First-principles data

According to DFT-PBE, monoclinic B₄Ti₃V (space group Pm, no. 6) (+3% equibiaxial strain in (001), other strain components zero) has a theoretical energy band gap of 0.00 eV.
According to DFT (LDA), orthorhombic lead zirconate titanate 50/50 (space group Amm2, no. 38) (+2% uniaxial strain parallel to [100]) has a directionally averaged hole effective mass (harmonic mean) of 0.523 m0, a total energy per atom referenced to zero strain of 2.863 meV per atom and a longitudinal stress in uniaxial tension (+) or compression (−) of 3.633 GPa.
According to DFT-PBEsol, cubic perovskite BPd₃Y has a DOS near EF (about ±0.2 eV) of 0.618 states/eV per atom.
At the PET-OMat-S (machine-learned potential) level, trigonal As₂BrP (space group P3m1, no. 156) (remark: doubtful: it includes the strain energy of another functional's geometry) shows an enthalpy of formation of 0.02 eV per atom.
At the vdW-DF2 level, L10 iron platinum (space group P4/mmm, no. 123) (under an applied pressure of 10 GPa) shows a net spin moment of 1.61 μ_B/atom. When FePt (P4/mmm) at ambient pressure is measured, the net moment is 1.7 μB/atom.
According to DFT-PBEsol, cubic common salt (space group Fm3̄m, no. 225) (fixed NaBr cell) (remark: without LO-TO splitting) has a maximum zone-center phonon frequency (no LO-TO splitting) of 97 cm-1. When NaCl (Fm-3m) is measured, the highest zone-centre phonon is 164 cm⁻¹ (film, far-infrared transmission).
At the DFT-r2SCAN level, YScInN3 (space group I4mm) (+2% biaxial strain in the (100) plane, other dimensions held) (remark: doubtful) shows an effective mass of electrons of 0.35 m0.
At the PBE+rVV10L level, monoclinic Ag₄NiPdSn₂ (space group Pm, no. 6) ((001) plane strained biaxially by +1%) shows a theoretical energy band gap of 0.00 eV.
At the DFT (LDA) level, orthorhombic CsNS (space group Amm2, no. 38) shows an enthalpy of formation of -0.14 eV per atom.
According to DFT-PBEsol, shandite-type Pb₂Pd₃S₂ has a V/N of 20.1 Å3/atom.
At the DFT-PBEsol level, cubic BaKNbO₆Zr (space group F4̄3m, no. 216) ((001) plane strained biaxially by +1.6%) (remark: doubtful: the result may have an error that comes from the set-up or the analysis) shows an effective mass of electrons of 0.49 m0.
At the DFT-PBEsol level, a sheet of Hf2N2IBr shows a theoretical direct band gap of 2.268 eV.
At the DFT-PBEsol level, tetragonal Hg₂SeTe₂Zn (space group I4̄m2, no. 119) shows a theoretical energy band gap of 0.00 eV.
According to PBE+U, trigonal Mn₅O₁₄Tl₃ (space group P31m, no. 157) has a maximum site-projected spin moment of 3.000 μB.
According to DFT-PBEsol, In2GaP3 (space group I-4m2) (-3% biaxial strain in the (110) plane, other dimensions held) has a directionally averaged hole effective mass (harmonic mean) of 0.175 m0, a total energy per atom referenced to zero strain of 23.14 meV per atom and a mean in-plane normal stress in the tension-positive convention of -5.523 GPa.
According to DFT-PBE, FeCoB (space group Ima2) (-1% biaxial strain in the (001) plane) has a DOS near EF (about ±0.2 eV) of 0.679 states/eV per atom, a degree of spin polarisation around EF of -21.03 %, a maximum site-projected spin moment of 2.091 μB, a total energy per atom referenced to zero strain of 2.891 meV per atom and a mean in-plane normal stress in the tension-positive convention of -4.509 GPa.